| crystal | symmetry | system | method | volume per atom [Å³/atom] | expt. |
|---|---|---|---|---|---|
| RbAu | Pm-3m | - | RPBE | 43 | volume 34.64 Å³/atom (diffraction) |
| CoNiAs2 | P-3m1 | -2.4% uniaxial strain along [11-20] | PBE | 14 | - |